DFT results

1. L12 Pt3Ag (Pm-3m), +2.25% uniaxial strain along [111]: EAM (force field) volume 15.2 A^3/atom [experiment: unstrained Pt3Ag (Pm-3m): volume 14.83 Å³/atom (diffraction)]
2. tetragonal TaAu (No. 123): DFT (r2SCAN) volume 17.3 A^3/atom